Simulation summary

Compound	Symmetry	System	Method	Remark	Result	experiment
Pb4CdTe5	I4/mmm	-1% biaxial strain in the (001) plane	GFN1-xTB (tight binding)	-	strain energy E_s 4.969 meV/atom; average in-plane stress (tensile positive) -2.751 GPa	-
Mn3Co4Pd	P-4m2	-	r2SCAN	doubtful	E_f -0.05 eV atom⁻¹	-
Hf4SnC3	P63/mmc	-	WC	doubtful: it includes the strain energy of another functional's geometry	E_f -0.99 eV atom⁻¹	-
Fe2Co7Pt3	Cm	on the lattice of Fe2Co7Ni3	BEEF-vdW	-	density of states N(E) averaged over approximately E_F ± 0.4 eV 1.012 states/eV per atom; spin polarization ratio near the Fermi energy -28.56 %; largest on-site spin moment 2.444 μB	-
Gd2C	R-3m	-1% uniaxial strain along [0001]	PBEsol	-	density of states N(E) averaged over approximately E_F ± 0.2 eV 0.655 states/eV per atom; mean Fermi speed 2.877 10⁵ m/s; spin polarization ratio near the Fermi energy -0.31 %; largest on-site spin moment 7.081 μB; strain energy E_s 0.291 meV/atom; σ_uniaxial (tensile > 0) -0.655 GPa	-
Rh2Ni12CuAg	Cmmm	-	SevenNet-0 (machine-learned potential)	-	lowest optical phonon frequency at Γ (imaginary shown as negative) 65.25 cm^-1	-
face-centered cubic Zr	-	-	MS1	-	volume per atom 23.2 Å^3/atom	Zr (Im-3m): volume 23.72 Å³/atom (diffraction)
K2NaTa3O9	P-3m1	-2.4% biaxial strain in the (0001) plane	r2SCAN	-	computed lowest direct bandgap 2.898 eV	-
TaNbCo4	P-3m1	-	rMGGAC	-	total magnetic moment per atom 1.33 Bohr magnetons per atom	-
Mg6SeS2Te3	P31m	+1% biaxial strain in the (0001) plane	HSE06	-	(0001) out-of-plane strain -0.876 %	-
Mg3MnN2O	P4/mmm	-	CHGNet 0.3.0 (machine-learned potential)	without LO-TO splitting	highest optical phonon frequency at Γ 672 cm^-1	-
KAgO2	Pmmm	-3% biaxial strain in the (001) plane, other dimensions held	PBEsol	doubtful	direction-averaged hole mass m_h (harmonic mean) 1.565 m_0	-
In2Al4P5Sb	P3m1	+1% biaxial strain in the (10-10) plane	HSE06	-	volume per atom 23.8 Å^3/atom	-
W4Se6TeS	P1	-	rVV10	-	density of states N(E) averaged over approximately E_F ± 0.4 eV 0.280 states/eV per atom	-
Ca2Ir4ZnGa3	P-4m2	-	TM	doubtful: the cell isn't fully relaxed	density of states N(E) averaged over approximately E_F ± 0.2 eV 0.349 states/eV per atom	-
TiTe2	-	two-dimensional crystal	r2SCAN	-	lowest optical phonon frequency at Γ (imaginary shown as negative) 97.66 cm^-1	-
Fe2V2O7	C2/c	-	r2SCAN	-	volume per atom 13.2 Å^3/atom	-
Hf2ZrVMn2Si4	Cm	+1.6% uniaxial strain along [010]	HSE06	-	density of states N(E) averaged over approximately E_F ± 0.2 eV 0.357 states/eV per atom; strain energy E_s 2.648 meV/atom; σ_uniaxial (tensile > 0) 3.300 GPa	-
Hf2GaN	R-3m	-	PBEsol	-	E_f -1.23 eV atom⁻¹	-
GaAl4PAs4	R3m	+1.12% shear strain between [1-100] and [11-20]	WC	-	computed lowest direct bandgap 1.419 eV	-
NbCr3Al2C2	P3m1	-	r2SCAN	-	volume per atom 11.8 Å^3/atom	-
Ni2AgCu5	C2/m	+2% biaxial strain in the (010) plane	r2SCAN	doubtful	volume per atom 12.2 Å^3/atom	-
Sr2Ir	Fm-3m	-	r²SCAN+D3(BJ)-ATM	-	density of states N(E) averaged over approximately E_F ± 0.2 eV 0.879 states/eV per atom; mean Fermi speed 3.579 10⁵ m/s	-
Ga2B2N3P	R3m	-	r²SCAN+rVV10	-	volumetric mass density 4.745 g/cm³; average nearest-neighbor distance 1.738 Å; cell length a 2.741 Å; c 37.78 Å; Ga-site bond distance averaged over the first neighbor shell 1.873 Å	-
CsH5P2O8	P-1	-1.5% biaxial strain in the (100) plane	PET-OMat-S+D3(BJ) (machine-learned potential)	-	volume per atom 12.0 Å^3/atom	unstrained CsH5P2O8 (P-1): volume 12.22 Å³/atom (diffraction)
thiourea (CH4N2S)	Pnma	at 3 GPa	HSE06+D3	-	volume per atom 9.1 Å^3/atom	CH4N2S (Pnma) at ambient pressure: volume 11.27 Å³/atom (diffraction)
AuVF6	R-3	-	PET-MAD-S 1.6+D3(BJ) (machine-learned potential)	-	volume per atom 13.6 Å^3/atom	-
SnSi3	P-4m2	-	r2SCAN	-	volume per atom 23.4 Å^3/atom	-
BaCu2P2	I4/mmm	+1.2% biaxial strain in the (100) plane	PBEsol	-	volume per atom 19.0 Å^3/atom	-
K2PbCl4	C2/m	-	r2SCAN	without LO-TO splitting	highest optical phonon frequency at Γ 222 cm^-1	-
TiMo6	Fmmm	-	r2SCAN	-	density of states N(E) averaged over approximately E_F ± 0.2 eV 0.670 states/eV per atom	-
Fe2SnSi	P4/mmm	on the lattice of Fe2GaSi	PBEsol	-	θ_D from elastic constants 572.5 K	-